Calculated properties

With MACE-MPA-0+D3(BJ) (machine-learned potential), we obtain for a neutral oxygen vacancy (4-fold site) in Sr$_{2}$CdTeO$_{6}$ (space group C2/m) (30-atom host supercell, chemical potentials taken from the elemental phases) a formation energy of 3.0 eV.

Calculations on Sr4SiGeF16 (space group C2/m) with r2SCAN (remark: doubtful) yield a directionally averaged hole effective mass (harmonic mean) of 2.735 m_0.

With WC, we obtain for a neutral sodium-on-thallium antisite (next to 5 K, 1 Na and 6 Tl) in K$_{8}$Na$_{3}$Tl$_{13}$ (space group R$\bar{3}$m) (24-atom host supercell, chemical potentials taken from the elemental phases) (remark: doubtful: it includes the strain energy of another functional's geometry) a formation energy of 0.5 eV.

With r2SCAN, we obtain for sulfur on the nitrogen site (site 4 of 4) in Ta$_{2}$Nb$_{4}$VN$_{7}$ (space group P$\bar{6}$m2) (3.57% S substitution) a unit cell dimension a of 2.939 Å, a c-axis lattice parameter of 20.01 Å, an average of the 6 shortest interatomic distances from the doping site of 2.298 Å and a relative change in mean atomic volume of 1.536 %.

Calculations on nitrogen on the oxygen site (next to 2 Te) in CaTeO$_{4}$ (space group Pbcn) (substitution level 1/32) with HSE06 yield a calculated maximum gap around the Fermi energy of 3.136 eV, a calculated energy of the lowest unoccupied state relative to the highest occupied state of 3.136 eV, a net magnetic moment of the simulation cell (spin only) of 1 Bohr magnetons and a largest on-site spin moment of 0.753 Bohr magnetons.

When UPt3 (P63/mmc) is measured, the ordered moment is 0.02 μB (for U, neutron scattering). Calculations on Ni3Sn-type UPt$_{3}$ with rVV10 yield an average DOS within approximately ±0.2 eV of the Fermi level of 1.286 states/eV per atom, a spin polarisation in the vicinity of the Fermi level of 74.28 % and a largest on-site spin moment of 1.540 Bohr magnetons.

With r2SCAN, we obtain for InGaAl4Sb2As4 (space group Cm) a directionally averaged hole effective mass (harmonic mean) of 0.174 m_0 and an energy relative to the composition-weighted average of InGaAl$_{4}$Sb$_{6}$ and InGaAl$_{4}$As$_{6}$ in their Cm forms of 27.80 meV/atom.

With HISS, we obtain for HfZrBi (space group I4mm) a calculated bandgap energy of 0.0 eV.

Calculations on LaPtO$_{4}$ (space group P$\bar{1}$) with PBEsol yield a cell volume per atom of 14 Å3/atom.

With PBEsol, we obtain for Ga2Al6N4Sb3As (space group Cm) a crystal density of 4.573 g cm⁻³, an average nearest-neighbour interatomic distance of 2.136 Å, a unit cell dimension a of 12.88 Å, a length of lattice vector b of 8.199 Å, a c-axis lattice parameter of 6.251 Å and a lattice parameter β (conventional cell) of 118.6 deg.

Calculations on AuCu$_{2}$NiSn$_{2}$ (space group C2/m) with PBEsol yield an average DOS within approximately ±0.4 eV of the Fermi level of 0.351 states/eV per atom, a Hill shear modulus of 43.70 GPa, a VRH-averaged elastic modulus E of 117.5 GPa, a Poisson's ratio ν$_{H}$ in the Hill approximation of 0.344, a v$_{L}$ (polycrystal) of 4.142 km s⁻¹ and a v$_{t}$ (polycrystal) of 2.019 km s⁻¹.

With HSE06, we obtain for Fe$_{3}$Pt$_{6}$MnNi$_{2}$ (space group C2/m) (remark: not the ground state) a calculated bandgap energy of 0.0 eV.